A (100)-oriented slab of Ba3Al2Sn2 (roughly 11 Å in thickness, outermost Al sites occupied by Ga) was studied in HSE06, where its calculated band-gap energy equals 0.00 eV. Within HSE06+D3, an ultrathin sheet of TeP2O6F2 (P-3, #147) (2L) is found to have an IP of 8.20 eV. As measured, UPdIn (P-62m) has an ordered moment of 1.5 μB (ZrNiAl type, single crystal, for U, square-up +-++- structure below 8.5 K, neutron diffraction). UPdIn (P-62m, #189) was studied in r2SCAN, where its electronic density of states near the Fermi level (within about 0.2 eV) equals 1.110 states/eV per atom, its near-EF spin polarization equals 51.69 % and its largest local spin magnetic moment μ_spin equals 2.478 μB. a TiRhPtAu(100) slab (I-4m2, #119) (film thickness 7.9 Å) was studied in HSE06, where its workfunction equals 4.57 eV. Pt on the Ge site in Heusler FeCo2Ge (25% Pt-doped) was studied in WC, where its electronic density of states near the Fermi level (within about 0.4 eV) equals 0.710 states/eV per atom, its near-EF spin polarization equals -37.19 %, its net spin magnetic moment per cell equals 21.19 μB and its largest local spin magnetic moment μ_spin equals 2.848 μB. A (101)-oriented slab of Sr6Sb3O2 (~15 Å thick, indexed on the ordered crystal's axes, outermost O replaced by N) was studied in HSE06, where its electronic density of states near the Fermi level (within about 0.2 eV) equals 0.650 states/eV per atom. Within HSE06, Ca substituting for La in LaNiO3 (R-3c) (1 in 8) (remark: doubtful: the k-mesh, or the interpolation on it, may be too coarse) is found to have an electronic density of states near the Fermi level (within about 0.4 eV) of 0.072 states/eV per atom. a HfTiMoCu(110) slab (P4mm, #99) (film thickness 4.6 Å) was studied in PBEsol, where its electronic density of states near the Fermi level (within about 0.2 eV) equals 1.000 states/eV per atom. a LaCuCoP2(100) slab (I-4m2, #119) (film thickness 3.9 Å) was studied in BLYP (remark: doubtful: it includes the strain energy of another functional's geometry), where its surface energy σ equals 0.72 J/m². As measured, Mg2Ga (P-62c) has a volume of 20.15 Å³/atom (diffraction). Within vdW-DF2, Mg2Ga (P6_3/mmc, #194) is found to have a volume of 22.0 Å3/atom. Within HSE06, a SrIn2P2(11-20) slab (R-3m, #166) (film thickness 8.2 Å) is found to have a calculated band-gap energy of 1.02 eV. A neutral Mn vacancy defect in Ca2MnO4 (Cmce, #64) (28-atom supercell) was studied in LDA (remark: not the ground state), where its net spin magnetic moment per cell equals 5 μB and its largest local spin magnetic moment μ_spin equals 2.230 μB. Neutral Mo on the Rh site in Mo2IrRh (Pmm2, #25) (32-atom supercell) was studied in r2SCAN, where its average nearest-neighbor outward relaxation at the defect site equals 0.016 angstrom and its maximum atomic displacement in the host lattice equals 0.041 angstrom. As measured, Al0.2Ga0.8Sb (alloy, F-43m) has a band gap of 0.94 eV (300 K, cast ingot, p-type 8.6e17 to 2.8e18 cm-3, optical). Within SCAN, Ga4AlSb5 (I-4, #82) is found to have a calculated largest eigenvalue gap in the neighborhood of the Fermi level of 0.341 eV and a calculated energy gap between occupied and unoccupied states of 0.341 eV. The (10-10) surface of Y2IrGa3 (P63/mmc) (14.1 Å film) was studied in mBEEF, where its electronic density of states near the Fermi level (within about 0.2 eV) equals 0.443 states/eV per atom. Within LDA, TeAsCl (P6_3mc, #186) (remark: doubtful) is found to have a relative permittivity εr (electronic contribution, averaged over directions) of 12.07 and a mean long-wavelength refractive index of 3.474. Within LDA, SnAu2F8 (P-1, #2) (remark: doubtful) is found to have a conduction-band effective mass of 3.50 m_0. Fr4Mg2SeS3 (Cm, #8) was studied in MS-PBEl, where its harmonic mean of the directional hole effective masses equals 1.685 m_0 and its ΔH_mix relative to Fr2MgS2 (Ibam) and Fr2MgSe2 (Ibam) equals 1.021 meV per atom. MgPd6Ga8 (R-3) was studied in PBEsol, where its formation energy per atom equals -0.58 eV per atom. Within HSE06, a neutral Mo vacancy (site 1 of 3) in Mo2N3 (Cm) (30-atom cell, N-rich) (remark: doubtful: it includes the strain energy of another functional's geometry) is found to have a ΔEf of 6.41 eV. a CaAg2In(10-10) slab (P6_3/mmc, #194) (film thickness 12.3 Å) was studied in SOGGA, where its workfunction equals 3.32 eV. VNi (P4/nmm, #129) was studied in PET-OMat-S (machine-learned potential), where its volume equals 12.0 Å3/atom. In experiments on Zr3Fe (Cmcm), the volume is 20.09 Å³/atom (diffraction). Zr3Fe (P4/mmm) was studied in PBEsol, where its volume equals 18.6 Å3/atom. Within rev-vdW-DF2, a ScTi2Zn6(10-10) slab (P6/mmm, #191) (film thickness 6.4 Å) is found to have an electronic density of states near the Fermi level (within about 0.2 eV) of 1.190 states/eV per atom. Within PBEsol, the (100) surface of SrCuZn3 (Cmcm) (9.0 Å film) is found to have a surface energy σ of 0.89 J/m². Within BEEF-vdW, Ni substituting for Cu in SrAu2Cu (R-3m) (1 in 8) is found to have an electronic density of states near the Fermi level (within about 0.4 eV) of 0.352 states/eV per atom. Within DD-PBE0, Sb substituting for S (6-fold site) in Mg6ZrS8 (I4/mmm) (1 in 16) (remark: doubtful) is found to have a net spin magnetic moment per cell of 1 μB. Cu on the Pd site (site 2 of 3) in Zr3Pd4 (R-3, #148) (1 out of 16) was studied in PBEsol, where its electronic density of states near the Fermi level (within about 0.4 eV) equals 0.789 states/eV per atom. Ba substituting for Sr in Sr2PdGa10 (I4/mmm) (1 in 4) was studied in BEEF-vdW, where its electronic density of states near the Fermi level (within about 0.4 eV) equals 0.303 states/eV per atom. Hf3Zr3NbN7 (Cm, #8) was studied in v2-sregTM, where its electronic density of states near the Fermi level (within about 0.4 eV) equals 0.329 states/eV per atom. The (11-20) surface of Y2TeSe (P63/mmc) (6.1 Å film) was studied in r2SCAN (remark: doubtful: it includes the strain energy of another functional's geometry), where its surface energy σ equals 0.89 J/m². Within PBEsol, Re on the Nb site in LaNbO4 (I4_1/a, #88) (1 out of 8) is found to have a net spin magnetic moment per cell of 2 μB and a largest local spin magnetic moment μ_spin of 0.870 μB.